Calculated properties

formula  symmetry  system  method  remark  result  experimental value
Hg2Ga2O5  R3m  -  vdW-DF-cx  doubtful: it includes the strain energy of another functional's geometry  formation energy from the elements -1.16 eV atom⁻¹  -
Ba3SrN4Br2  P1  -  DFT-PBEsol  -  lowest ω_opt(Γ) (< 0 if imaginary) 62.90 1/cm  -
CuInSe2  P3m1  -  N12  -  theoretical energy gap 0.00 eV  CuInSe2 (chalcopyrite, I-42d): band gap = 1.04 eV
Zr2CuB2  Cmmm  -  DFT-HSE06  doubtful: it includes the strain energy of another functional's geometry  formation energy from the elements -0.67 eV atom⁻¹  -
HfPtZn  P-62m  -  BLYP  doubtful: it includes the strain energy of another functional's geometry  formation energy from the elements -0.83 eV atom⁻¹  -
Al4NAs2P  P3m1  -  GFN1-xTB (tight binding)  -  Voigt–Reuss–Hill shear modulus 27.04 GPa; Hill Young's modulus E_H 72.12 GPa; elastic modulus C11 114.8 GPa; elastic modulus C12 58.46 GPa; elastic modulus C13 43.11 GPa; elastic modulus C33 131.5 GPa  -
TiNi  Pnma  -  DFT-HSE06  -  volume per atom 13.3 Å3/atom  TiNi (P21/m): volume = 13.64 Å³/atom (diffraction)
HfTiCSb  P-6m2  -  DFT-PBEsol  -  lowest ω_opt(Γ) (< 0 if imaginary) 69.25 1/cm; phonon resistivity ρ_ph perpendicular to c at T = 300 K 19.61 μΩ-cm; e-ph resistivity at 300 K (I ∥ c) 42.14 μΩ-cm; λ 0.528; electron mean free path at 300 K 5.098 nm  -
CsKTiF6  P312  lattice fixed to that of CsKZrF6  DFT-r2SCAN  -  theoretical E_g (direct) 5.544 eV  -
ordered InAs0.8Sb0.2  I-4  applied [001]–[110] shear of +2.4%  DFT-HSE06  -  theoretical E_g (direct) 0.248 eV; energy relative to the unstrained structure 2.265 meV atom⁻¹; shear stress τ 0.997 GPa  -
Ba5P4  Cmce  -1.5% biaxial strain in the (001) plane  DFT-r2SCAN  -  static dielectric constant ε_0 22.2  -
MgCd5S4Te2  P1  -  DFT-PBEsol  doubtful  hole effective mass (harmonic mean over directions) 0.590 m₀  -
La2Zr2O5Te2  I4/mmm  P = 6 GPa  DFT-PBEsol  -  volume per atom 18.7 Å3/atom  -
Cu2GaAlO4  P-3m1  P = 8 GPa  HSE06+BSE  -  exciton binding energy (lowest direct state) 0.482 eV; lowest optically allowed excitonic transition energy 3.578 eV; n at 589 nm including e–h interaction 2.486  -
Zn3S2Se  Cmc21  -  PET-OMat-S+D3(BJ) (machine-learned potential)  -  mean phonon thermal conductivity κ_ph at a temperature of 300 K 16.61 W/m-K; Tr(κ_L)/3 at 300 K with zero isotopic mass variance 17.69 W/m-K  -
CoTe  P63/mmc  -  LDA (VWN)  -  DOS within ~0.4 eV of E_F 0.906 states/eV per atom  -
Al4NP2Sb  P-4m2  (110) biaxial strain, ε = +1.6%  r2SCAN+SOC  -  volume per atom 19.5 Å3/atom  -
CaLa2Te3  P-3m1  -  SevenNet-l3i5 (machine-learned potential)  without LO-TO splitting  highest Γ-point phonon frequency 132 1/cm  -
Sr2CrNbO6  C2/m  +2% uniaxial strain along [010]  r2SCAN+rVV10  not the ground state  largest local magnetic moment (spin contribution) 2.486 μ_B  -
Hf4Al2CB  P-3m1  -  HISS+SOC  -  theoretical energy gap 0.00 eV  -
AgSn2  I4/mcm  -  HSE12  -  lowest ω_opt(Γ) (< 0 if imaginary) 34.45 1/cm  -
Sr4AsSe2I  P2/m  -  DFT-PBEsol  -  theoretical energy gap 0.46 eV  -
Be3HgS3Se  R3m  -  DFT (LDA)  -  formation energy from the elements -0.76 eV atom⁻¹  -
Mg2Cd4S5Se  Pmm2  -  DFT-HSE06  -  volume per atom 19.9 Å3/atom  -
Ta8Pd  I4/mmm  -  WC  -  DOS within ~0.2 eV of E_F 0.750 states/eV per atom  -
CsCa4P2As  P4/mmm  -  DFT-HSE06  -  volume per atom 35.5 Å3/atom  -
Ga5AlP2As4  R3  +1.2% uniaxial strain parallel to [1-100]  DFT-HSE06  -  theoretical energy gap 1.52 eV  -
In4GaPAs4  R3m  (0001) biaxial strain, ε = +3%  DFT-PBEsol  -  lowest ω_opt(Γ) (< 0 if imaginary) 33.19 1/cm  -
KCuS  P63/mmc  -  DFT (LDA)  -  formation energy from the elements -0.87 eV atom⁻¹  -
ordered K0.5Li2.5Bi  P3m1  -  PBEsol+D3(BJ)  without LO-TO splitting  highest Γ-point phonon frequency 441 1/cm  -
Cs4AuCuAs2  C2/m  P = 6 GPa  DFT-HSE06  -  theoretical energy gap 1.23 eV  -
InAlPSb  R3m  -  DFT (LDA)  -  theoretical energy gap 0.00 eV  -